Crystal	Space group	Case	Method	Remark	Result	observed
orthorhombic cadmium beryllium sulfide CdBeS₂	Pna2₁	P dopant on a S site (P_S)	r2SCAN+rVV10, against HSE06's band edges	-	E_A − E_V 1.38 eV; min(E_T − E_V, E_C − E_T) for the deepest defect level 1.38 eV; photon energy at the acceptor emission maximum 1.92 eV; classical barrier for nonradiative carrier capture 2.73 eV	-
tetragonal NpZr₂C₂N	P4/nmm	-	DFT (PBEsol)	the magnetic order is undecided	highest magnetic moment on any atom 2.19 Bohr magnetons; magnetic polarization J 0.00 T; abs((N_↑ − N_↓)/(N_↑ + N_↓)) at E_F 0.00 %; energy gain of the FM state over the most stable alternative spin configuration -2 meV per magnetic atom	-
tetragonal tantalum germanide Ta₅Ge₃	I4/mcm	-	r2SCAN meta-GGA	-	cell volume per atom 16.5 Å3/atom	-
cubic magnesium titanium sulfide MgTi₄S₈	F4̄3m	-	r2SCAN meta-GGA	the magnetic order is undecided	highest magnetic moment on any atom 0.34 Bohr magnetons; magnetic polarization J 0.00 T; abs((N_↑ − N_↓)/(N_↑ + N_↓)) at E_F 0.00 %; energy gain of the FM state over the most stable alternative spin configuration -2 meV per magnetic atom	-
monoclinic lithium beryllium aluminum telluride LiBe₂AlTe₄	Pc	-	r2SCAN meta-GGA	-	density 4.50 g/cm³; formation energy with respect to competing phases 33 meV per atom; energy of cohesion 3.36 eV/atom	-
hexagonal platinum lead silicide Pt₆Pb₂Si	P6̄2m	-	r2SCAN meta-GGA	-	E_f -0.23 eV/atom	-
MgSb2O6	P42/mnm	(110) surface	r2SCAN+rVV10	-	ionisation energy 7.69 eV	-
rhombohedral silver copper iodide AgCu₃I₄	R3m	-	r2SCAN meta-GGA	-	compression modulus 39 GPa	-
tetragonal CsLi₄BaSrLaAl₁₂N₁₆	I4̄	-	r2SCAN meta-GGA	-	high-frequency dielectric constant ε_∞ (r2SCAN) 4.84	-
Mg2ZnS3	Cc	(010) surface	r2SCAN+rVV10	-	semi-local DFT electron affinity (EA) 3.07 eV; VBM depth below vacuum (semi-local functional) 6.66 eV	-
monoclinic silicon dioxide	C2	element: Si	DFT (PBEsol)	with PBEsol standing in	largest silicon-29 shielding tensor span (σ_33 − σ_11) 27 ppm	-
tetragonal Ag₁₅CuP₁₆N₃₂	I4̄	-	r2SCANh	-	cell volume per atom 10.9 Å3/atom	-
monoclinic magnesium iron oxide MgFe₂O₃	C2/c	start: HSE06	DFT (HSE06)	-	HSE06 generalized Kohn–Sham gap underlying the G₀W₀ calculation 2.67 eV	-
Zn30OTe23S6	P1	-	HSEsol	-	density 5.59 g/cm³	-
orthorhombic bilayer calcium ruthenate	Cmc2₁	-	r2SCAN, with faces that a learned potential relaxed and DFT didn't	-	formation energy of a 5 nm nanoparticle from MLIP-relaxed slabs (no DFT relaxation) -2.126 eV/atom	-
NaNi2Al2Ge2SbO12	C2	-	r2SCAN+U	-	shear modulus 36 GPa; elastic modulus (E) 93 GPa	-
orthorhombic yttrium iron boride YFeB₄	Pbam	-	r2SCAN meta-GGA	-	E_f -0.59 eV/atom	-
tetragonal yttrium zirconium nitride YZrN₂	P4/nmm	-	r2SCAN meta-GGA	-	E_f -1.93 eV/atom	-
Mg2NiO3	Immm	-	HSE06 hybrid DFT	-	calculated band-gap energy 5.28 eV	-
rhombohedral cesium platinum selenide CsPt₂Se₃	R3̄m	-	HSE06 hybrid DFT	-	calculated band-gap energy 1.78 eV	-
trigonal indium gallium nitride InGa₄N₅	P3m1	-	G0W0 with spin-orbit coupling	-	calculated band-gap energy 1.47 eV	InGa4N5 (alloy, P63mc): band gap = 2.66 eV (film, 45 nm, band-edge photoluminescence peak)
In10Ga4Se21	P31c	-	r2SCAN+rVV10	-	exfoliation energy normalised by in-plane area 16.3 meV Å⁻²	-
tetragonal hafnium diantimonide (110) surface	P4/nmm	-	r2SCAN+rVV10	-	surface energy per unit area 0.82 J/m2	-
Cs2YBiS4	P2/c	-	r2SCAN+rVV10	-	E_f -1.56 eV/atom	-